With PBEsol, we obtain for strontium pyrovanadate [C2/m] a hole effective mass (harmonic mean over directions) of 2.821 m_0.
Calculations on HgMg4S5 [I-4] with HSE06 yield a volume of 23.2 Å³ per atom.
With r2SCAN, we obtain for HgIn4Te3 [Fmmm] a density ρ of 7.167 g/cm^3 and a ⟨d_NN⟩ of 3.041 Å.
Calculations on low cristobalite (silicon dioxide) with BEEF-vdW yield a Hill-averaged shear modulus G_H of 42.01 GPa, a VRH-averaged elastic modulus E of 72.93 GPa, an elastic stiffness c11 of 67.09 GPa, an elastic stiffness c12 of 3.56 GPa and an elastic stiffness c13 of -3.04 GPa. In experiments on it, the shear modulus is 39.1 GPa (Hill average of Brillouin-scattering elastic constants), the Young's modulus is 65.2 GPa (low cristobalite), the C11 is 59.4 GPa (Brillouin scattering), the C12 is 3.8 GPa (Brillouin scattering) and the C13 is -4.4 GPa (Brillouin scattering).
Calculations on magnesia [Pm-3m] with PBEsol+U yield a computed E_g (direct) of 3.680 eV. In the lab, MgO (Fm-3m) shows a band gap of 7.77 eV (reflectance).
Calculations on In2S2Se3 [Cm] with LDA yield an electron effective mass m* of 0.20 m_0.
With PET-OMat-S (machine-learned potential), we obtain for V3GaC [Pm-3m] a formation energy of -0.30 eV atom⁻¹.
Calculations on ClLaNiO6 [P312] with LDA+U (remark: not the ground state) yield a net magnetization of 0.22 μ_B/atom.